compound; space group; case; measured; theory; remark; result
Hf2ZrNi4Si4; C2/m; neutral nickel-on-silicon antisite (9-fold site), 33 atoms per supercell; -; HSE12s; -; density of states within about 0.4 eV of the Fermi level 0.367 states/eV per atom
Co4PdPt5Ni2; P1; -; -; PBEsol; -; mean distance from Pt to its 12 nearest neighbours 2.664 Å
(110)-oriented Y4IrAg3 surface; P4/mmm; slab thickness = 7.4 Å; -; HSE06; -; density of states within about 0.2 eV of the Fermi level 0.634 states/eV per atom
Cd2Sn3ZnO6; Cm; -; -; r2SCAN-L; -; "calculated widest gap near the Fermi level 0.530 eV; calculated gap between filled and empty levels 0.000 eV"
(10-10)-oriented Ba2LaAg6 surface; P6/mmm; slab thickness = 21.6 Å; -; AM05; doubtful: it includes the strain energy of another functional's geometry; surface energy 0.8 J/m2
bismuth tantalate (BiTaO4); P-1; magnesium on the bismuth site (site 1 of 2), 1 of 4 replaced; undoped BiTaO4 (P-1): band gap 3.06 eV (powder, UV-vis diffuse reflectance); WC; -; "calculated widest gap near the Fermi level 2.530 eV; calculated gap between filled and empty levels 0.000 eV"
Ti2Ga5; P4/mbm; (100) surface, 9.0 Å film; -; PBEsol+D3(BJ)+SOC; -; density of states within about 0.2 eV of the Fermi level 0.846 states/eV per atom
Ag9In5; P3m1; Cd substituting for In (site 4 of 5), 20% Cd; -; r2SCAN+SOC; -; density of states within about 0.4 eV of the Fermi level 0.302 states/eV per atom